DFT results

[sX-LDA] Ca₃AlGa₂Si₂NbO₁₄ (C2): calculated direct gap Eg,dir = 5.368 eV
[PBEsol] ScAuO3 (Cmmm) (remark: doubtful): mean electronic dielectric constant ε∞ = 7.045, isotropically averaged refractive index n(λ → ∞) = 2.654
[r2SCAN] WMo₂Cr (P4/mmm): electronic density of states near the Fermi level (within about 0.2 eV) = 0.526 states/eV per atom, mean Fermi speed = 4.672 10⁵ m/s, arithmetic mean of the Voigt and Reuss shear moduli = 124.2 GPa, E_VRH = 324.9 GPa, second-order elastic constant C11 = 497.7 GPa, second-order elastic constant C12 = 165.2 GPa
[PBEsol] CsCl-type LaCd (Pm3̄m) (remark: without LO-TO splitting): highest optical phonon frequency at Γ = 102 cm-1
[r2SCAN] NbPt₂ (Immm), under uniaxial strain of +1% in the [010] direction: electronic density of states near the Fermi level (within about 0.2 eV) = 0.518 states/eV per atom, mean Fermi speed = 6.520 10⁵ m/s, E(ε) − E(0) = 1.047 meV per atom, uniaxial stress (tension positive) = 2.119 GPa
[PBEsol] cubic mercury telluride (F4̄3m), ε_biax = +1% in the (110) plane: volume per atom = 34.9 Å³ per atom [measured: unstrained HgTe (F-43m): volume = 34.01 Å³/atom (diffraction)]
[SCAN+rVV10] MgSnTeO₆ (P312) (remark: doubtful): hole conductivity effective mass (directional harmonic mean) = 3.319 m₀
[r2SCAN] ordered In₀.₄Ga₀.₆P (I4̄m2): formation energy per atom = -0.44 eV/atom
[PET-OMAD-S (machine-learned potential)] V₄Cu₂CN (P3̄m1): frequency of the lowest Γ-point optical mode (negative values denote imaginary frequencies) = 73.68 cm-1
[HSE06] BaSrNiGa (R3m), at 2 GPa: calculated band-gap energy = 0.00 eV
[LDA] TiTaAlC (P6₃mc): volume per atom = 13.6 Å³ per atom
[AM05] Ru2Ge (Immm): electronic density of states near the Fermi level (within about 0.4 eV) = 0.968 states/eV per atom, arithmetic mean of the Voigt and Reuss shear moduli = 51.28 GPa, E_VRH = 144.0 GPa, highest phonon frequency at q = 0 for the cell used in the calculation = 277.5 cm-1, Poisson's ratio (Hill) = 0.404, aggregate compressional wave velocity VP = 5.433 km s⁻¹
[SevenNet-0 (machine-learned potential)] GaAlSe₃ (Cc): formation energy per atom = -0.72 eV/atom
[rev-vdW-DF2] HfSeH₂ (R3m), -2.25% (0001) biaxial strain, out-of-plane dimension fixed: frequency of the lowest Γ-point optical mode (negative values denote imaginary frequencies) = 172.3 cm-1
[evGW0@r2SCAN] ordered In₀.₅Al₀.₅N (R3m), ε_biax = +1.6% in the (101̄0) plane: calculated band-gap energy = 1.68 eV [measured: In0.5Al0.5N (alloy, wurtzite, P63mc): optical gap = 2.56 eV (film, sputtered on sapphire, degenerate n-type 10^20-10^21 cm-3, Burstein-Moss shifted)]
[PBEsol+DMFT] Mo₂H (I4₁/amd), in the V₂H lattice: largest screened d-shell local moment in the paramagnetic phase = 0.106 Bohr magnetons, instantaneous d-shell moment (maximum over sites) = 1.717 Bohr magnetons, mass enhancement factor = 1.096
[PBEsol] Hf₃Zn₂In (P4/mmm): bulk modulus = 115 GPa
[PBEsol] ScAuOSe (Cmme): volume per atom = 16.7 Å³ per atom
[PET-OMat-S (machine-learned potential)] MoSi₂C₃ (P3m1): arithmetic mean of the Voigt and Reuss shear moduli = 102.5 GPa, E_VRH = 263.6 GPa, second-order elastic constant C11 = 363.6 GPa, second-order elastic constant C12 = 121.6 GPa, second-order elastic constant C13 = 110.1 GPa, second-order elastic constant C33 = 434.3 GPa
[PBEsol] MgZn₆O₇ (R3m) (remark: doubtful): static dielectric constant κ = 9.7
[PBEsol] Rh₆ZnGaSn₄ (P6/mmm) (remark: without LO-TO splitting): highest optical phonon frequency at Γ = 301 cm-1
[PET-OMAD-S (machine-learned potential)] Cs4KH5 (R-3m): arithmetic mean of the Voigt and Reuss shear moduli = 7.20 GPa, E_VRH = 17.28 GPa, second-order elastic constant C11 = 18.83 GPa, second-order elastic constant C12 = 4.40 GPa, second-order elastic constant C13 = 5.93 GPa, second-order elastic constant C33 = 16.31 GPa
[PBEsol] YGaAl₂N₄ (Pmm2): electron effective mass = 0.53 m₀
[rVV10] TiTaPd₂Si₂ (Amm2), in the TiTaNi₂Si₂ lattice: calculated band-gap energy = 0.00 eV
[RPA@r2SCAN] SiCN₂ (Pmn2₁): ΔE_mix vs. Pnnm CN and Pnnm SiN = 250.5 meV per atom
[r2SCANh] AgCu₂AsS₄ (Pmn2₁): calculated direct gap Eg,dir = 0.971 eV
[optB88-vdW] Zn2GeSiN4 (Pm) (remark: doubtful): hole conductivity effective mass (directional harmonic mean) = 1.181 m₀
[PBEsol] Cs₂NaRhI₄Br₂ (C2/m), in the Rb₂NaRhI₄Br₂ lattice: frequency of the lowest Γ-point optical mode (negative values denote imaginary frequencies) = 23.79 cm-1, mean electronic dielectric constant ε∞ = 4.265, isotropically averaged refractive index n(λ → ∞) = 2.065
[r2SCAN] cubic cesium cadmium chloride (Pm3̄m): a = 5.260 Å, mass density = 4.013 g cm⁻³, avg. NN distance rNN = 2.848 Å, shortest center-to-vertex distance in the Cl coordination polyhedron = 2.630 Å, longest Cl bond length in the first coordination shell = 2.630 Å [measured: a = 5.2 Å (diffraction); CsCdCl3 (P63/mmc): density = 3.96 g/cm³ (single crystal, measured density)]
[HSE06] MgYAu₂Zn₂ (P3̄m1): frequency of the lowest Γ-point optical mode (negative values denote imaginary frequencies) = 60.24 cm-1
[HSE06] ScZrRhCu (F4̄3m), ε_biax = +2.25% in the (001) plane: frequency of the lowest Γ-point optical mode (negative values denote imaginary frequencies) = 56.93 cm-1
[rVV10] H₄NBr phase III, uniaxially strained by +1.5% along [100], zero transverse strain: E(ε) − E(0) = 0.228 meV per atom, uniaxial stress (tension positive) = 0.429 GPa